DFT results

Ge3Si3N8 in R3, -3% uniaxial strain along [0001]
functional: HSE06
cell length a: 9.399 angstrom
length of lattice vector c: 5.561 angstrom
density ρ: 4.850 g cm⁻³
average distance from each atom to its closest neighbor: 1.750 angstrom
minimum first-shell coordination distance d_min of N: 1.715 angstrom
longest N bond length in the first coordination shell: 1.834 angstrom

Nb₆PbS₁₆ in Amm2, P = 2 GPa
functional: PBEsol
N(E) within ~0.4 eV of EF: 0.331 states/eV per atom

SnGe₆Se₃Te₄ in R3m, (0001) plane strained biaxially by -0.75%
functional: r2SCAN+rVV10
strain-induced change in total energy: 0.860 meV atom⁻¹
⟨σ∥⟩ (tension positive): -0.703 GPa

Sn₃C₄ in C2/m
functional: r2SCAN
mean first-shell distance at the Sn site: 2.209 angstrom

CdCoFe₁₄ in Cmmm, (001) plane strained biaxially by +2.4%
functional: mBEEF
magnetic moment per atom: 2.5 μB/atom

Cu₇ScO₁₂ in Im3̄, (110) plane strained biaxially by -1.5%
functional: PBEsol+DMFT
calculated E_gap: 0.0 eV

Al₃Ni₂Co₃Ti₂ in P4mm, P = 8 GPa
functional: PBEsol
N(E) within ~0.2 eV of EF: 0.754 states/eV per atom
spin polarization ratio near the Fermi energy: 3.08 %

Ag2FeSiS4 in Pc, spins parallel
functional: PBEsol
V/N: 20 Å3/atom

Al₃Ru₄Nb in Cmmm, (100) plane strained biaxially by +1.6%
functional: HSE06
calculated E_gap: 0.0 eV

Rh₂YB₂C in I4/mmm
functional: HSE06
remark: without LO-TO splitting
ω_max(Γ): 1287 cm-1

VNb₂SiGe₅ in C2
functional: PET-MAD-S 1.6 (machine-learned potential)
E_form: -0.3 eV per atom

BaSrCdP2 in Cmc21, on the lattice of BaSrZnP2
functional: HSE06
calculated minimum vertical band gap: 1.657 eV

AlAgMg₂ in P6₃/mmc
functional: AM05
V/N: 19 Å3/atom

Li₂ErLaSi₂ in P3̄m1
functional: PBEsol
E_form: -0.5 eV per atom

InWO₄ in P3̄m1, (101̄0) plane strained biaxially by -2%
functional: HSE06
calculated minimum vertical band gap: 4.916 eV
strain-induced change in total energy: 3.075 meV atom⁻¹
⟨σ∥⟩ (tension positive): -1.095 GPa

W₃ReS₄Te₄ in Pm
functional: SOGGA
remark: doubtful: it includes the strain energy of another functional's geometry
E_form: -0.4 eV per atom

AlPdMg₂ in P6₃/mmc
functional: TPSS
N(E) within ~0.2 eV of EF: 0.311 states/eV per atom

In₃AlMo₂Sc in Cmmm, Cmmm-ordered, unlike-pair fraction 25%
functional: HSE06
remark: doubtful: it includes the strain energy of another functional's geometry
configurational energy (Fmm2 ordering taken as zero): -12.49 meV atom⁻¹

wurtzite magnesium sulfide
functional: r2SCAN
single-crystal elastic constant C33: 89.37 GPa
single-crystal elastic constant C44: 20.03 GPa
νH: 0.345
isotropic aggregate VP: 6.553 km/s
transverse sound velocity vt of the polycrystalline aggregate: 3.188 km/s
elastic-constant Debye temperature TD: 377.4 K

GaNb₄S₈ in F4̄3m, P = 8 GPa
functional: r2SCAN
V/N: 18 Å3/atom
experimental value: GaNb4S8 (F-43m) at ambient pressure: volume = 19.15 Å³/atom (50 K, diffraction)

Mo₂CdCaO₈ in I4̄, at the lattice parameters of SrCaMo₂O₈
functional: HSE06
calculated E_gap: 4.0 eV

MgCd₅S₃Te₃ in Cm
functional: HSE06
V/N: 30 Å3/atom

Ni₂BrCl₃ in P1, P1-ordered, unlike-pair fraction 36%
functional: r2SCAN
remark: doubtful: it includes the strain energy of another functional's geometry
E_rel (reference: P1 ordering, 50% unlike pairs): -0.429 meV atom⁻¹

VW₃Se₈ in P6̄m2, (101̄0) plane strained biaxially by +1.6%
functional: rev-vdW-DF2
length of lattice vector c: 26.46 angstrom
density ρ: 8.072 g cm⁻³
average distance from each atom to its closest neighbor: 2.529 angstrom
minimum first-shell coordination distance d_min of V: 2.489 angstrom
longest V bond length in the first coordination shell: 2.501 angstrom
relative change in the (101̄0) interplanar spacing: -0.497 %